DFT results

| Formula | Space group | measured | Functional | Remark | Energy of formation [eV/atom] |
|---|---|---|---|---|---|
| Sc6C3N2 | R-3m | - | MACE-MPA-0 (machine-learned potential) | - | -0.82 |
| BaAs₂H₈ | C2/m | - | LDA | doubtful: it includes the strain energy of another functional's geometry | -0.03 |
| RbAgHgS₂ | I4̄m2 | - | PBEsol | - | -0.47 |
| ordered SnS₀.₇₅Se₀.₂₅ | Pmm2 | - | r2SCAN+rVV10 | - | -0.51 |
| Y₃PdIn₅ | P6̄2m | - | optPBE-vdW | doubtful: it includes the strain energy of another functional's geometry | -0.58 |
| Mg₅MnS₆ | C2/m | - | optB88-vdW | doubtful: it includes the strain energy of another functional's geometry | -1.52 |
| Y6Ga3O2 | I4/mmm | - | LDA | doubtful: it includes the strain energy of another functional's geometry | -1.57 |
| SrNiCuSi | R3m | - | HSE06 | doubtful: it includes the strain energy of another functional's geometry | -0.38 |
| Cu₂HgSiS₂Se₂ | Fmm2 | - | PET-OMat-S+D3(BJ) (machine-learned potential) | - | -0.35 |
| LiScTaCoCu₂Al₃ | Pm | - | PBEsol | - | -0.23 |
| Hf₇Si | I4/mmm | - | LAK | - | 0.06 |
| ZrTi₂SnSe₈ | P2 | - | r2SCAN+D3(BJ) | - | -1.10 |
| PdCoIn₄ | P4/mmm | - | WC | doubtful: it includes the strain energy of another functional's geometry | -0.11 |
| Mn₃Co₃Al₅Ge | Cmm2 | - | r2SCAN | - | -0.38 |
| KSnTa₂O₆ | Fm3̄m | - | HSE06 | doubtful: it includes the strain energy of another functional's geometry | -2.36 |
| Ga₄Al₃P₃Sb₄ | R3m | - | r2SCAN-L | doubtful: it includes the strain energy of another functional's geometry | -0.30 |
| V₁₁Mo | Immm | - | SevenNet-l3i5 (machine-learned potential) | - | -0.03 |
| HfSi₄C₅ | R3m | - | LAK | doubtful: it includes the strain energy of another functional's geometry | -0.18 |
| ordered Cs₂.₅K₀.₅Bi | P6̄m2 | - | SevenNet-0 (machine-learned potential) | - | -0.37 |
| La2NSeF | C2/m | - | r2SCAN | - | -2.75 |
| Nb₄CoPt₃Si₄ | Pm | - | r2SCAN | - | -0.82 |
| TiS₂ | C2/m | TiS2 (P-3m1): formation enthalpy -407 kJ/mol (powder, thermochemical tables of Kubaschewski et al.) | rev-vdW-DF2 | - | -1.47 |
| Ba₃Bi₂ | R3̄c | - | LDA | doubtful: it includes the strain energy of another functional's geometry | -0.86 |
| Sr₂LuFeO₆ | Fm3̄m | - | PBEsol | not the ground state | -2.53 |
| Sc₃AuIn₂ | P4/mmm | - | MACE-MPA-0 (machine-learned potential) | - | -0.56 |
| Ag3In4Sn | P4mm | - | MACE-MPA-0 (machine-learned potential) | - | 0.01 |
| KMnBr₆ | R3̄ | - | r2SCAN | - | -1.01 |
| HgSc₂Zr | P4/mmm | - | BEEF-vdW | - | -0.16 |
| CaHfPb₂O₆ | F4̄3m | - | SCAN | - | -2.26 |
| Mg₄PtCu₃ | P4/mmm | - | HSE06 | - | -0.34 |
| Ag₂ZrCl₆ | R3̄ | - | PET-MAD-S 1.6+D3(BJ) (machine-learned potential) | - | -1.49 |
| Al₄BAs₄Sb | R3m | - | MACE-MPA-0 (machine-learned potential) | - | -0.16 |